[hybrid DFT (HSE06)] Ni₂AgCuIn₈ in P422, No. 89: calculated E_g = 0.00 eV
[hybrid DFT (HSE06)] Ga2PAs in P-4m2, on the lattice of In2PAs: calculated E_g = 0.00 eV [expt.: unstrained Ga2PAs (alloy, F-43m): band gap = 2.0 eV (300 K)]
[GW (G0W0@r2SCAN)] B₄P₃As in P3m1, No. 156: calculated E_g = 1.68 eV
[HSE06+D3(BJ)] LiCuCl₃ in Cmc2₁, No. 36: calculated E_g = 2.33 eV
[TASK] CaSc₂O₄ (calcium scandate) in Pnma, No. 62, +4.5% strain applied along the [010] axis: calculated E_g = 4.79 eV
[DFT (LDA)] MnCuCo₄Sn₂ in P4/mmm, No. 123, biaxially strained by +1.5% in the (001) plane, cell otherwise fixed: calculated E_g = 0.00 eV
[v2-sregTM] PdNi2Sn in P4/mmm: calculated E_g = 0.00 eV
[hybrid DFT (HSE06)] Cu₂ZnSnS₄ (CZTS) in Fmm2, No. 42: calculated E_g = 1.21 eV
[hybrid DFT (HSE06)] Si6S5 in C2/m: calculated E_g = 0.00 eV
[hybrid DFT (HSE06)] Cs₂KYBr₆ in Fm3̄m, No. 225: calculated E_g = 5.46 eV
[hybrid DFT (HSE06)] HgLi₂AcBi₂ in P3̄m1, No. 164: calculated E_g = 0.00 eV
[hybrid DFT (HSE06)] TaMnSe₅ in P2₁/m, No. 11, +1.5% [010] uniaxial strain, lateral dimensions fixed (remark: not the ground state): calculated E_g = 0.00 eV